Task: estimate the DFT (r2SCAN) result for RuRbS2 (space group C2/c) (at 4.5 GPa).
Answer: lattice constant a 6.798 Å, lattice constant b 10.83 Å, lattice constant c 5.422 Å, density 4.559 g/cm³, mean distance to the nearest neighbour 2.481 Å and shortest distance from Rb to its first shell of neighbours 3.221 Å

Task: estimate the DFT (r2SCAN) result for YLuH2O2S2 (space group Pm) (-1.2% biaxial strain in the (001) plane).
Answer: lattice constant a 5.342 Å, lattice constant b 3.831 Å, lattice constant c 6.309 Å, density 5.059 g/cm³, mean distance to the nearest neighbour 1.732 Å and shortest distance from O to its first shell of neighbours 0.972 Å

Task: estimate the DFT (r2SCAN) result for TaNbPb2O6 (space group P4/mmm) (at 12 GPa).
Answer: lattice constant a 3.986 Å, lattice constant c 7.980 Å, density 10.27 g/cm³, mean distance to the nearest neighbour 2.145 Å, shortest distance from O to its first shell of neighbours 1.973 Å and longest distance from O to its first shell of neighbours 2.017 Å

Task: estimate the DFT (r2SCAN) result for Ni4Y2MgSi3 (space group P-4m2).
Answer: lattice constant a 3.989 Å, lattice constant c 9.650 Å, density 5.635 g/cm³, mean distance to the nearest neighbour 2.459 Å, shortest distance from Mg to its first shell of neighbours 2.423 Å and longest distance from Mg to its first shell of neighbours 2.423 Å

Q: What does HSE06+D3 give for C12H4F4Cl2Se2 (space group P-1)?
A: The lattice constant a is 6.100 Å, the lattice constant b is 7.406 Å, the lattice constant c is 7.998 Å, the density is 2.235 g/cm³, the mean distance to the nearest neighbour is 1.336 Å and the shortest distance from C to its first shell of neighbours is 1.082 Å.

Q: What does r2SCAN+rVV10 give for ReSnS4 (space group C2/m) (at 6 GPa)?
A: The lattice constant a is 11.88 Å, the lattice constant b is 3.313 Å, the lattice constant c is 6.416 Å, the density is 6.572 g/cm³, the mean distance to the nearest neighbour is 2.390 Å and the shortest distance from Re to its first shell of neighbours is 2.333 Å.

Q: What does DFT (r2SCAN) give for GaAg2Ca3 (space group P4/mmm)?
A: The lattice constant a is 3.616 Å, the lattice constant c is 11.37 Å, the density is 4.534 g/cm³, the mean distance to the nearest neighbour is 3.178 Å, the shortest distance from Ag to its first shell of neighbours is 3.185 Å and the longest distance from Ag to its first shell of neighbours is 3.191 Å.

When unstrained Fe2B (CuAl2 type, I4/mcm) is measured, a = 5.078 Å. When unstrained Fe2B (tetragonal, I4/mcm) is measured, the density is 7.3 g/cm³.
Task: estimate the DFT (PBEsol) result for Fe2B (space group I4/mcm) (-1.2% biaxial strain in the (001) plane).
Answer: lattice constant a 4.928 Å, lattice constant c 4.192 Å, density 7.994 g/cm³, mean distance to the nearest neighbour 2.110 Å, shortest distance from B to its first shell of neighbours 2.096 Å and longest distance from B to its first shell of neighbours 2.117 Å

When TiO2 (Pnma) is measured, a = 9.459, b = 2.958, c = 4.902 Å (diffraction, on the paper's own axes) and the density is 3.87 g/cm³ (TiO2-R (ramsdellite)).
Q: What does hybrid DFT (HSE06) give for ramsdellite TiO2 (space group Pnma)?
A: The lattice constant a is 9.429 Å, the lattice constant b is 2.954 Å, the lattice constant c is 4.893 Å, the density is 3.893 g/cm³, the mean distance to the nearest neighbour is 1.884 Å and the shortest distance from Ti to its first shell of neighbours is 1.878 Å.

Task: estimate the DFT (r2SCAN) result for HfSc5N6 (space group C2/m).
Answer: lattice constant a 5.521 Å, lattice constant b 9.557 Å, lattice constant c 5.519 Å, density 5.895 g/cm³, mean distance to the nearest neighbour 2.233 Å and β of the conventional cell 109.5 °

Task: estimate the DFT (r2SCAN) result for Ti3TaC2Ge2 (space group Pmm2) (+1.6% uniaxial strain along [001]).
Answer: lattice constant a 3.038 Å, lattice constant b 5.740 Å, lattice constant c 6.619 Å, density 7.104 g/cm³, mean distance to the nearest neighbour 2.319 Å and shortest distance from Ta to its first shell of neighbours 2.230 Å

Q: What does rev-vdW-DF2 give for MgSn2ZnO4 (space group Pmm2)?
A: The lattice constant a is 5.519 Å, the lattice constant b is 5.536 Å, the lattice constant c is 4.777 Å, the density is 4.450 g/cm³ and the mean distance to the nearest neighbour is 2.061 Å.

Q: What does DFT (r2SCAN) give for Sn8PtNi7 (space group P-3m1) (-1.5% uniaxial strain along [1-100])?
A: The lattice constant a is 7.870 Å, the lattice constant c is 5.124 Å, the density is 9.294 g/cm³, the mean distance to the nearest neighbour is 2.569 Å, the shortest distance from Ni to its first shell of neighbours is 2.562 Å and the longest distance from Ni to its first shell of neighbours is 2.663 Å.

Task: estimate the DFT (r2SCAN) result for PdNiCo6 (space group Pm).
Answer: lattice constant a 2.534 Å, lattice constant b 8.190 Å, lattice constant c 4.346 Å, density 9.548 g/cm³ and mean distance to the nearest neighbour 2.459 Å

Q: What does DFT (r2SCAN) give for Lu6O3N2 (space group C2/m) (-1.5% biaxial strain in the (100) plane)?
A: The lattice constant a is 5.815 Å, the lattice constant b is 9.832 Å, the lattice constant c is 5.679 Å, the density is 12.18 g/cm³, the mean distance to the nearest neighbour is 2.295 Å and the shortest distance from Lu to its first shell of neighbours is 2.276 Å.

Q: What does hybrid DFT (HSE06) give for Mg4CaSrO6 (space group C2/m)?
A: The lattice constant a is 5.263 Å, the lattice constant b is 10.50 Å, the lattice constant c is 5.263 Å, the density is 3.760 g/cm³, the mean distance to the nearest neighbour is 2.102 Å and the β of the conventional cell is 102.9 °.

Task: estimate the DFT (r2SCAN) result for BiIn5Ag2Ni2 (space group P3m1) (at 2 GPa).
Answer: lattice constant a 4.516 Å, lattice constant c 11.66 Å, density 8.996 g/cm³, mean distance to the nearest neighbour 2.746 Å, shortest distance from In to its first shell of neighbours 2.632 Å and longest distance from In to its first shell of neighbours 3.459 Å

Task: estimate the r2SCAN+D3(BJ) result for Mo3VS7Se (space group Cm) (-3% uniaxial strain along [001]).
Answer: lattice constant a 25.14 Å, lattice constant b 3.212 Å, lattice constant c 5.359 Å, density 5.043 g/cm³, mean distance to the nearest neighbour 2.369 Å and shortest distance from Se to its first shell of neighbours 2.497 Å

Q: What does DFT (PBEsol) give for V2GaS4 (space group I41/amd) (+1% uniaxial strain along [110])?
A: The lattice constant a is 7.038 Å, the lattice constant c is 9.909 Å, the density is 4.058 g/cm³, the mean distance to the nearest neighbour is 2.318 Å, the shortest distance from V to its first shell of neighbours is 2.407 Å and the longest distance from V to its first shell of neighbours is 2.414 Å.

As measured, Li5NBr2 (Immm) has a = 6.024, b = 11.796, c = 3.907 Å (powder X-ray diffraction, on the paper's own axes).
Q: What does hybrid DFT (HSE06) give for Li5NBr2 (space group Immm) (-1.5% biaxial strain in the (001) plane)?
A: The lattice constant a is 3.825 Å, the lattice constant b is 5.928 Å, the lattice constant c is 11.83 Å, the density is 2.582 g/cm³, the mean distance to the nearest neighbour is 2.086 Å and the shortest distance from Li to its first shell of neighbours is 1.904 Å.

Q: What does DFT (r2SCAN) give for Ga4In3Sb3As4 (space group R3m) (-1% biaxial strain in the (10-10) plane)?
A: The lattice constant a is 4.295 Å, the lattice constant c is 72.94 Å, the density is 5.554 g/cm³, the mean distance to the nearest neighbour is 2.554 Å, the shortest distance from As to its first shell of neighbours is 2.440 Å and the longest distance from As to its first shell of neighbours is 2.629 Å.

Measurements on unstrained Co2MnGe (Heusler, Fm-3m) find a = 5.743 Å.
Q: What does DFT (PBEsol) give for Co2MnGe (space group Fm-3m) (+1% biaxial strain in the (111) plane)?
A: The lattice constant a is 5.680 Å, the density is 8.898 g/cm³, the mean distance to the nearest neighbour is 2.432 Å, the shortest distance from Co to its first shell of neighbours is 2.431 Å, the longest distance from Co to its first shell of neighbours is 2.469 Å and the strain normal to the (111) plane is -0.591 %.

Q: What does DFT (r2SCAN) give for MgHf4N5 (space group I4/m) (+0.75% uniaxial strain along [001])?
A: The lattice constant a is 7.083 Å, the lattice constant c is 4.503 Å, the density is 11.88 g/cm³, the mean distance to the nearest neighbour is 2.221 Å, the shortest distance from Mg to its first shell of neighbours is 2.219 Å and the longest distance from Mg to its first shell of neighbours is 2.252 Å.

Task: estimate the DFT (r2SCAN) result for V4BaO6 (space group P4/mmm).
Answer: lattice constant a 3.916 Å, lattice constant c 7.849 Å, density 6.031 g/cm³ and mean distance to the nearest neighbour 2.015 Å